Simulation summary

## MgCdGe2As4 in I-4
DFT (LDA) results
remark: doubtful: it includes the strain energy of another functional's geometry
energy of mixing from CdGeAs2 and MgGeAs2 in the I-42d structure: -1.107 meV/atom

## ScAl2InO6 in R3
DFT-r2SCAN results
remark: doubtful: it includes the strain energy of another functional's geometry
energy of mixing from ScIn3O6 and ScAl3O6 in the R3 structure: 11.82 meV/atom

## ordered In₀.₅Ga₀.₅Se in #156, 2D sheet, 3 layers
DFT-r2SCAN results
remark: doubtful
ionization energy: 5.6 eV

## Ti₄Al₂CN in #164, Ga_Al, 25% Ga
optB88-vdW results
density of states within about 0.4 eV of the Fermi level: 0.420 states/eV per atom

## ZB indium(III) phosphide
DFT-PBE results
lattice constant a: 5.947 Å
observed: a = 5.87 Å (300 K)

## TiMo, slab cut parallel to the (001) plane, about 10 Å thick ({211} on the underlying cubic axes), with Al for the outermost Ti
DFT-PBE results
mean distance to the nearest neighbour: 2.657 Å
height between the outermost atoms: 8.695 Å
distance from a replaced site to the nearest atom of the rest of the film: 2.609 Å

## β-thallium metal
PET-OMAD-S (machine-learned potential) results
volume: 28 Å³/atom
observed: volume = 29.25 Å³/atom (diffraction)

## ordered Sn₀.₅Ge₀.₂₅Si₀.₂₅(112̄0) slab in #160, 8.6 Å film, hydrogen-capped
DFT-PBE results
remark: doubtful: it includes the strain energy of another functional's geometry
surface energy relative to the bulk and H2 molecules: 0.365 J/m²

## clinocervantite (diantimony tetroxide), (0 0 1) surface plane, 6.5 Å film
DFT-PBEsol results
surface energy: 1.3 J/m2

## CoNiCu2 in Pmmm, (110) surface, 8.1 Å film
DFT-PBEsol results
net moment: 0.5 μB/atom

## TaNb₂P₃ in #187
SevenNet-0 (machine-learned potential) results
volume: 16 Å³/atom

## ordered AlP₀.₅As₀.₅ in #6
GFN1-xTB (tight binding) results
bulk modulus: 69 GPa

## ScAlO3 in R-3
DFT (LDA) results
bulk modulus: 223 GPa
observed: ScAlO3 (orthorhombic perovskite, Pnma): bulk modulus = 218 GPa (298 K)

## Nb₂WMoS₈ in #156, Ta_Nb (site 1 of 2), 12.5% Ta
PBE+D3(BJ) results
density of states within about 0.4 eV of the Fermi level: 0.347 states/eV per atom

## RhCuAl4 in I422, neutral Al-on-Cu antisite, 24-atom cell, from the pure elements
DFT-PBE results
defect formation energy: 0.4 eV

## In₂GaAlP₄(0 1 0) slab in #8, 10.0 Å film
HSE06@PBE results
ionization energy: 5.8 eV

## MnFeNi(1 1 0) slab in #107, 5.2 Å film
DFT-PBE results
remark: not the ground state
mean distance to the nearest neighbour: 2.462 Å
distance between the film's outermost nuclei: 4.110 Å
shortest distance between two atoms: 2.437 Å

## tetragonal strontium disilicide, K_Sr, 1 in 10
DFT-r2SCAN results
substitution energy: 1.9 eV

## Li2TaPO6 in R3, neutral P vacancy, 40-atom cell, from the pure elements
DFT-r2SCAN results
remark: doubtful: it includes the strain energy of another functional's geometry
defect formation energy: 16.0 eV

## minrecordite (CaZnC₂O₆), Ga_C, 1 in 8
PW91 results
net spin moment of the cell: 0.999 μB
largest spin moment on one atom: 0.140 μB

## antifluorite magnesium germanide, Cu_Mg, 1 in 32
DFT (LDA) results
remark: doubtful: it includes the strain energy of another functional's geometry
substitution energy: 1.2 eV

## ordered Hf₀.₅Zr₀.₅Si in #26
PET-MAD-S 1.6 (machine-learned potential) results
shear modulus (Hill average): 89.85 GPa
Young's modulus (Hill average): 220.2 GPa

## Heusler MnCo₂Ge, vanadium incorporated on the Mn sublattice, 25% V
DFT-PBE results
density of states within about 0.4 eV of the Fermi level: 0.468 states/eV per atom
spin polarisation near the Fermi level: 54.48 %
net spin moment of the cell: 18 μB
largest spin moment on one atom: 3.052 μB

## W₃S₄Se₂ in #8
PET-OMAD-S+D3(BJ) (machine-learned potential) results
volume: 17 Å³/atom